At the GGA-PBEsol level, the (010) face of Ag$_{3}$CuSn$_{2}$ (No. 71) (thickness t = 8.4 Å) shows a work function φ of 4.43 eV.

At the GGA-PBE level, the (010) face of C$_{3}$GeSi$_{4}$ (No. 8) (thickness t = 8.1 Å) shows an E$_{surf}$ of 0.90 J/m^2.

At the WC level, a Hg-on-Li substitution (site 2 of 2) in Li$_{2}$O$_{6}$TeZr (No. 146) (1 in every 8 substituted) shows a computed widest gap in the density of states around E$_{F}$ of 2.648 eV and a computed ε(lowest unoccupied) − ε(highest occupied) of 0.000 eV. As measured, undoped Li2O6TeZr (R3) has an optical gap of 4.06 eV (at an unstated temperature).

According to GGA-PBEsol, a (010) film of NbMn (about 11 Å thick ({110} on the underlying cubic axes), with Fe for the outermost Mn) has a density of states within about 0.2 eV of the Fermi energy of 1.017 states/eV per atom, a DOS spin polarization near E$_{F}$ of 18.32 % and a largest single-site spin moment (m$_{max}$) of 1.386 μ_B.

According to GGA-PBE, CdS$_{2}$Zn (No. 115) has a volume per atom of 23.0 Å³ per atom.

According to DFT-LDA, the (010) face of Al$_{2}$Ga$_{3}$P$_{5}$ (No. 8) (thickness t = 5.7 Å) has an E$_{surf}$ of 1.10 J/m^2.

At the PBE+D3 level, GaIn$_{3}$Se$_{3}$Te (No. 8) shows a computed electronic band gap of 0.29 eV.

At the HSE06 hybrid DFT level, bismuth selenide iodide (BiSeI) (No. 62) shows a computed min. direct gap of 2.268 eV. When BiSeI (Pnma) is measured, the smallest direct gap is 1.39 eV (film, room-temperature photoluminescence peak).

At the HSE06@PBE level, a Mg-on-Zn substitution in CdSe$_{2}$Zn (No. 115) (1 in every 8 substituted) shows a computed widest gap in the density of states around E$_{F}$ of 1.788 eV and a computed ε(lowest unoccupied) − ε(highest occupied) of 1.788 eV. Measurements on undoped CdSe2Zn (alloy, F-43m) find a band gap of 2.1 eV (experimental value quoted from Adachi's 2009 compilation).

At the MACE-MPA-0+D3(BJ) (machine-learned potential) level, an As-on-S substitution (next to 3 Cd and 1 Zn) in CdSSeZn (No. 156) (1 in every 8 substituted) shows a substitution energy E$_{sub}$ of 1.99 eV.

According to DFT-LDA, the (010) face of iron tetraboride (FeB$_{4}$) (No. 58) (thickness t = 10.5 Å) (remark: doubtful) has a work function φ of 5.96 eV.

At the PBE+D3(BJ) level, CdMgS$_{4}$Zn$_{2}$ (No. 156) (remark: doubtful: it includes the strain energy of another functional's geometry) shows a heat of formation of -0.95 eV atom⁻¹.